DFT results

HSE06+D3(BJ) predicts that hexagonal ZrSeTe (P6₃mc, hexagonal) has a calculated band gap of 0.00 eV.
optB86b-vdW gives monoclinic Bi₂S₂Te (C2/m, monoclinic) a calculated band gap of 1.04 eV.
GW (G0W0@HSE06) gives rock-salt PbSe (Fm3̄m, cubic) (strained +2.25% in shear between [110] and [001]) a calculated band gap of 0.78 eV. Experimentally, unstrained PbSe (Fm-3m) has a band gap of 0.28 eV (300 K, direct).
HSE06 gives orthorhombic ordered Mg₀.₅Zn₀.₅S (Pna2₁, orthorhombic) (+1% isotropic strain within the (001) plane) a calculated band gap of 3.92 eV.
MS-B86bl predicts that cubic CaLaCuGa (F4̄3m, cubic) has a calculated band gap of 0.00 eV.
rev-vdW-DF2 gives monoclinic Zn₃PdAg (C2/c, monoclinic) (at 5 GPa) a calculated band gap of 0.00 eV.
HSE12 predicts that tetragonal IrNiCuAl₃ (P4mm, tetragonal) has a calculated band gap of 0.00 eV.
DD-r2SCANH predicts that MnHfF6 (Fm-3m) has a calculated band gap of 9.68 eV.
HSE06 gives hexagonal Sc₂TiZn₆ (P6/mmm, hexagonal) a calculated band gap of 0.00 eV.
TPSS predicts that ZrW2S5Se (Cm) (at 3 GPa) has a calculated band gap of 0.00 eV.
HSE06 predicts that TiV2Sb (Ama2) has a calculated band gap of 0.00 eV.
HSE06 predicts that monoclinic NaHSe (P2₁/m, monoclinic) has a calculated band gap of 3.51 eV.
revTPSS predicts that tetragonal Mg₂CdN₂ (I4/mmm, tetragonal) (lattice fixed to that of Mg₂ZnN₂) has a calculated band gap of 0.00 eV.
HISS gives tetragonal BaS₃ (P4̄2₁m, tetragonal) a calculated band gap of 2.95 eV. When BaS3 (P-421m) is measured, the optical gap is 2.6 eV (give or take 0.1, at room temperature, from a Tauc plot of transmittance, on a polycrystalline film).
GW (G0W0@PBE) predicts that tetragonal Ba₂BeN₂ (I4/mmm, tetragonal) (+0.75% axial strain in the [100] direction) has a calculated band gap of 1.57 eV.
LDA (VWN) predicts that monoclinic Sr₂CaSnTeSe₃ (Pm, monoclinic) has a calculated band gap of 1.67 eV.